Simulation summary

* RuCo3CuAl3 in P4mm: r²SCAN atomic volume 12.3 A^3/atom
* K2ZnSe2 in Ibam: PET-OMat-S (machine-learned potential) atomic volume 30.6 A^3/atom
* D019 Fe3Ga, +3% (0001) biaxial strain: PBEsol atomic volume 12.0 A^3/atom [measured: unstrained Fe3Ga (Pm-3m): volume 12.67 Å³/atom (diffraction)]
* MgZn3Se4 in P-43m: PET-OMAD-S (machine-learned potential) atomic volume 23.3 A^3/atom
* TiFe2Al in #123, -2.25% (100) biaxial strain: r²SCAN atomic volume 11.9 A^3/atom
* Nb4CrOsB4 in #83: rev-vdW-DF2 atomic volume 11.6 A^3/atom
* MnFe2Co3 in #12: PBEsol atomic volume 11.0 A^3/atom
* MgHgS2 in P3m1: HSE06 atomic volume 24.3 A^3/atom
* C4H10O in #1: HSE06+D3(BJ) (remark: doubtful: the cell isn't fully relaxed) atomic volume 7.7 A^3/atom [measured: volume 7.99 Å³/atom (110 K, diffraction)]
* V5Ru3 in #123, +0.75% (001) biaxial strain: HSE06 atomic volume 13.2 A^3/atom
* Nb4W5 in P-3m1: PBEsol atomic volume 16.4 A^3/atom
* gamma-SeO2 in Pmc21: r2SCAN+D3(BJ) atomic volume 14.0 A^3/atom [measured: SeO2 (P42/mbc): volume 14.58 Å³/atom (139 K, diffraction)]
* Cu4Cd2Ge2SeSTe6 in #8, -1.5% (001) biaxial strain: PBEsol atomic volume 25.6 A^3/atom
* Ni3Au3Sn2 in #6, -0.8% (001) biaxial strain: PET-OMat-S (machine-learned potential) atomic volume 16.1 A^3/atom
* LN-type ZnSnO3: PBEsol atomic volume 11.3 A^3/atom
* LiMgLa2Ir2Si4 in #21: PBEsol atomic volume 17.8 A^3/atom